With r²SCAN+rVV10, we obtain for cubic Rb2NaAsBr6 (space group Fm-3m) a mass per unit volume of 3.85 g/cc, a decomposition energy (negative if stable) of 42 meV atom⁻¹ and an E_coh of 2.82 eV atom⁻¹.

With PBE+U, we obtain for tetragonal BeMnO2 (space group I-42d) an average volume per atom of 9.8 Å³ per atom.

With r²SCAN, we obtain for tetragonal Na2PdH2 (space group I4/mmm) a magnetic moment of 0.00 μB/atom.

With an optimally tuned hybrid (PBE-based), we obtain for cubic CsPbCl3 (space group Pm-3m) a short-range HFX fraction αSR (tuned) of 42.4 % and a spread of the Wannier function used for tuning of 1.67 Å².

Calculations on triclinic Zn2Hf3Ta2O13 (space group P1) (NSP calculation) with HSE06 yield a computed VBM–CBM gap of 5.04 eV.

With r²SCAN, we obtain for orthorhombic KMn3O6 (space group Cmcm) a magnetic moment of 0.00 μB/atom.

With r²SCAN+rVV10, we obtain for α-BaZn2As2 (space group Pnma) an average volume per atom of 22.8 Å³ per atom. In experiments on BaZn2As2 (Pnma), the volume is 23.19 Å³/atom (diffraction).

With r²SCAN, we obtain for monoclinic KBiClF6 (space group Cm) a mass per unit volume of 3.45 g/cc, a decomposition energy (negative if stable) of 18 meV atom⁻¹ and an E_coh of 3.19 eV atom⁻¹.

Calculations on B33 TiNi (space group Cmcm) with r²SCAN yield a bulk elastic modulus of 168 GPa. Experiment gives TiNi (B2, Pm-3m) a bulk modulus of 140 GPa.

Calculations on orthorhombic SrCaFe4As4 (space group Cmmm) with r²SCAN yield a maximum local magnetic moment of 2.83 μ_B, a saturation magnetization of 0.00 T, a magnitude of the spin polarization at the Fermi level of 0.0 % and an energy of the lowest non-ferromagnetic order relative to the ferromagnetic state of -189 meV per magnetic atom.

Calculations on triclinic Cs6Tl2Pb3Sn4 (space group P1) with r²SCAN yield a mass per unit volume of 4.99 g/cc, a decomposition energy (negative if stable) of 16 meV atom⁻¹ and an E_coh of 2.31 eV atom⁻¹.

With r²SCAN+D4, we obtain for triclinic Pt(IO3)2 (space group P-1) a magnetic moment of 0.00 μB/atom.

Calculations on tetragonal Na2FeSnS4 (space group I-4) with r²SCAN yield a formation enthalpy of -0.88 eV atom⁻¹.

With HSEsol, we obtain for orthorhombic LiSiP (space group Cmcm) a mass per unit volume of 2.09 g/cc and a decomposition energy (negative if stable) of 103 meV atom⁻¹.

With r²SCANh, we obtain for RbTaO3 (space group R3m) a formation enthalpy of -2.84 eV atom⁻¹.

Calculations on chalcopyrite MgSnAs2 (space group I-42d) with r²SCAN+rVV10 yield an average volume per atom of 27.4 Å³ per atom.

Calculations on PdPtI4 (space group P21) with HSE06+D3 yield a computed direct gap Eg^dir of 1.64 eV, a computed electronic band gap Eg with SOC included of 1.48 eV, a mass per unit volume of 7.35 g/cc and a decomposition energy (negative if stable) of 1 meV atom⁻¹.

Calculations on orthorhombic Na2PdC2 (space group Immm) with r²SCAN yield an average volume per atom of 18.6 Å³ per atom.

Calculations on orthorhombic LuSCl (space group Pmmn) with r²SCAN+rVV10 yield a magnetic moment of 0.00 μB/atom.

With PBEsol, Reuss's bound at 300 K, we obtain for monoclinic RbLuF4 (space group P2_1/m) a Reuss lower bound on the bulk modulus at T = 300 K from GGA-PBEsol of 62.3 GPa.

With r²SCAN, we obtain for ScAlSi (space group Cmcm) a shear elastic modulus of 72.8 GPa and a Young's modulus of 177 GPa.

With r²SCAN+U, we obtain for monoclinic NiFe3O5F (space group P2_1) a formation enthalpy of -1.73 eV atom⁻¹.

Calculations on monoclinic BaBeSi2O6 (space group P2_1) with r²SCAN yield an average volume per atom of 12.1 Å³ per atom.

With r²SCAN, we obtain for HfNiBC (space group Cmcm) (remark: the magnetic order is undecided) a maximum local magnetic moment of 0.25 μ_B, a saturation magnetization of 0.09 T, a magnitude of the spin polarization at the Fermi level of 11 % and an energy of the lowest non-ferromagnetic order relative to the ferromagnetic state of 2 meV per magnetic atom.

With r²SCAN, we obtain for MgMnNbVO6 (space group R3) a mass per unit volume of 4.88 g/cc and an E_coh of 5.99 eV atom⁻¹.

Calculations on Ag2In2GeS6 (space group Cc) with r²SCAN yield a high-frequency dielectric constant ε∞ (r2SCAN) of 6.20.

With r²SCAN, we obtain for Rb2Be2Si2O7 (space group Pnn2) a computed direct gap Eg^dir of 5.10 eV.

With r²SCAN, we obtain for fluorite-type cobalt dihydride a formation enthalpy of 0.15 eV atom⁻¹.

Calculations on chalcopyrite CuGaS2 (space group I-42d) with r²SCAN yield a mass per unit volume of 4.41 g/cc, a decomposition energy (negative if stable) of -69 meV atom⁻¹ and an E_coh of 3.86 eV atom⁻¹. When it is measured, the density is 4.38 g/cm³ (chalcopyrite, 298 K).

With r²SCAN+rVV10 with independent particles and HSE06's gap, where absorption reaches 1 per μm, we obtain for orthorhombic GaSeBr (space group Pnma) (gap: HSE06, wavelength: 589, thickness: 500) an E(α = 1 μm⁻¹) of 3.26 eV.

With r²SCAN, we obtain for orthorhombic CuPN2 (space group Pna2_1) an average volume per atom of 9.6 Å³ per atom.

With r²SCAN+rVV10, we obtain for tetragonal Cs2PdI6 (space group I4/mmm) a mass of iodine liberated in step 1 relative to initial sample mass of 22.4 %.